DFT results

Within HSE06+BSE, Ca2MoO5 (C2) (external pressure of 3 GPa) is found to have a binding energy of the lowest direct exciton of 1.708 eV, an energy of the lowest bright exciton of 3.376 eV and a refractive index at 589 nm with excitons of 2.046. Ca4N2Se (Cmcm) was studied in r²SCAN, where its hole mass (harmonic mean over directions) equals 1.200 m_e. wurtzite BP ((11-20) in-plane biaxial strain of +1.5%) was studied in PET-OMAD-S (machine-learned potential), where its energy relative to the unstrained cell equals 6.521 meV/atom and its mean in-plane stress, positive in tension equals 5.856 GPa. Within WC, wurtzite ZnTe (P6_3mc) (shear strain of +2.4% between the [11-20] and [0001] directions) is found to have an energy relative to the unstrained cell of 0.980 meV/atom and a shear stress of 0.461 GPa. chalcopyrite AgAlSe2 was studied in GGA-PBEsol (remark: doubtful), where its static dielectric constant equals 10. Within MS0, Sc2PdSi2 (P4/mbm) is found to have a formation energy of -0.9 eV/atom. BeZn4SSe4 (R3m) was studied in PET-OMat-S (machine-learned potential), where its bulk modulus equals 61 GPa. Ti4SiSn (C2/m) (at the lattice parameters of Ti4AlSn) was studied in r2SCAN+SOC, where its density of states within about 0.2 eV of the Fermi level equals 0.819 states/eV per atom. Within HISS+SOC, Ca2SnTe3 (Immm) (uniaxially strained by +2% along [010], zero transverse strain) is found to have a calculated band gap of 1.6 eV. Within HSE, C5Si3 (Cm) (remark: without LO-TO splitting) is found to have a highest zone-center phonon frequency of 1043 cm-1. ZrTa5 (Cmmm) was studied in GGA-PBEsol, where its longitudinal speed of sound in a polycrystal equals 4.104 km/s, its transverse speed of sound in a polycrystal equals 1.921 km/s and its elastic Debye temperature equals 244.4 K. Within r2SCAN+SOC, Nb2Ge3 (I4/mmm) is found to have a density of states within about 0.2 eV of the Fermi level of 0.464 states/eV per atom. Within GGA-PBEsol, BaPdO3 (P63mc) is found to have a shear modulus (Hill average) of 28.21 GPa, a Young's modulus (Hill average) of 74.65 GPa, an elastic constant C11 of 120.6 GPa, an elastic constant C12 of 43.47 GPa, an elastic constant C13 of 28.70 GPa and an elastic constant C33 of 198.3 GPa. LaY2AlN (P4/mmm) was studied in r²SCAN, where its transverse speed of sound in a polycrystal equals 3.406 km/s and its elastic Debye temperature equals 392.2 K. NbWS2Te2 (P3m1) was studied in BEEF-vdW, where its formation energy equals -0.5 eV/atom. TiO (P-62m) (+4.5% biaxial strain in the (0001) plane) was studied in HSE12, where its calculated band gap equals 0.0 eV. In3Al2P2Sb3 (R3m) was studied in PET-OMAD-S (machine-learned potential), where its shear modulus (Hill average) equals 22.12 GPa, its Young's modulus (Hill average) equals 58.10 GPa, its elastic constant C11 equals 81.72 GPa, its elastic constant C12 equals 34.75 GPa, its elastic constant C13 equals 33.56 GPa and its elastic constant C33 equals 101.7 GPa. Within PET-OMAD-S (machine-learned potential), Pb3Ge11 (R3m) is found to have a formation energy of 0.2 eV/atom. Within r²SCAN, Al3BP3Sb (P3m1) (external pressure of 6 GPa) is found to have a lowest optical phonon at the zone centre (negative if imaginary) of 42.98 cm⁻¹. BeCN2 (I-42d) (external pressure of 6 GPa) was studied in r2SCAN0, where its calculated smallest direct gap equals 6.800 eV. VSnSSe3 (Cm) was studied in rVV10 (remark: doubtful: it relaxed to a cell whose proportions differ from the given one's by over 8%), where its formation energy equals -0.5 eV/atom. Within GGA-PBEsol, In2SnI4 (C2/m) (remark: doubtful: the cell's symmetry or starting geometry may have kept it from a lower structure) is found to have a volume of 43 Å³/atom. Ca2MgO3 (P-3m1) was studied in WC, where its formation energy equals -2.9 eV/atom. Within r²SCAN, CaHfN2 (I-42d) (remark: without LO-TO splitting) is found to have a highest zone-center phonon frequency of 776 cm-1. Within PET-OMat-S (machine-learned potential), Ti3Ni3GeSi2 (P-62m) (remark: without LO-TO splitting) is found to have a highest zone-center phonon frequency of 406 cm-1. HfIrSi2 (Pmn2_1) was studied in r²SCAN, where its electron-phonon coupling constant λ equals 0.815 and its electrons' mean free path at 300 K equals 2.508 nm. Within HSE, PdAu3N (Pm-3m) (remark: without LO-TO splitting) is found to have a highest zone-center phonon frequency of 517 cm-1. Within r²SCAN, CuAgIn (Cc) is found to have a formation energy of 0.0 eV/atom. In2Si (I4/mcm) was studied in SevenNet-l3i5 (machine-learned potential) (remark: doubtful: it relaxed to a cell whose proportions differ from the given one's by over 8%), where its volume equals 24 Å³/atom. MnP-type PtSi was studied in PET-MAD-S 1.6 (machine-learned potential), where its volume equals 15 Å³/atom. As measured, it has a volume of 14.79 Å³/atom (diffraction). Within r²SCAN, ScVO4 (P2/c) (external pressure of 6 GPa) is found to have a lowest optical phonon at the zone centre (negative if imaginary) of 134.3 cm⁻¹, a mean electronic relative permittivity of 6.114 and a long-wavelength refractive index (mean over directions) of 2.473. Within GGA-PBEsol, BeAg2GeTe3Se (P1) (+3% biaxial strain in the (001) plane) is found to have a lowest optical phonon at the zone centre (negative if imaginary) of 28.02 cm⁻¹.